Simulation summary

S1 Sb2 Te2, sheet by HSE06@PBE → calculated Eg 1.02 eV
3C-SiC (F-43m), (110) surface, 10.8 Å film, hydrogen-capped by HSE06@PBE → valence band maximum below the vacuum level 5.67 eV
C1 Ge2 Si3 (No. 156), P substituting for C, (0001) biaxial strain ε∥ = +2.25% (ordered-cell indexing), 1 of 4 sublattice sites by PW91 (remark: doubtful: it includes the strain energy of another functional's geometry) → substitutional energy -2.43 eV
Ge1 Si3 Ta2 Ti2 (No. 6), In substituting for Ge, 1 in every 4 substituted by PBE → electronic density of states near the Fermi level (within about 0.4 eV) 0.629 states/eV per atom
SnP3 (R-3m), (10-11) surface, 10.9 Å film by PET-OMat-S (machine-learned potential) → surface energy 0.27 J/m^2
Ag2AlGaTe4 (silver aluminum gallium telluride) (No. 82) by PBE → directionally averaged hole effective mass (harmonic mean) 0.159 m₀, Voigt–Reuss–Hill shear modulus 16.71 GPa, polycrystalline Young's modulus (Hill) 44.21 GPa, highest Γ-point phonon frequency of the simulation cell 286.4 cm^-1, formation energy referenced to the I-42d phases of AgAlTe2 and AgGaTe2 0.811 meV per atom, ν_VRH 0.323
ferroelectric sodium nitrite(100) slab, 7.1 Å thick by PBEsol → calculated direct gap Eg,dir 2.543 eV [expt.: bulk NaNO2 (Imm2): optical gap = 3.22 eV (77 K, optical absorption onset)]
ZnHgTe2 (R3m), (11-20) surface, 4.5 Å film by SevenNet-l3i5 (machine-learned potential) → surface energy 0.09 J/m^2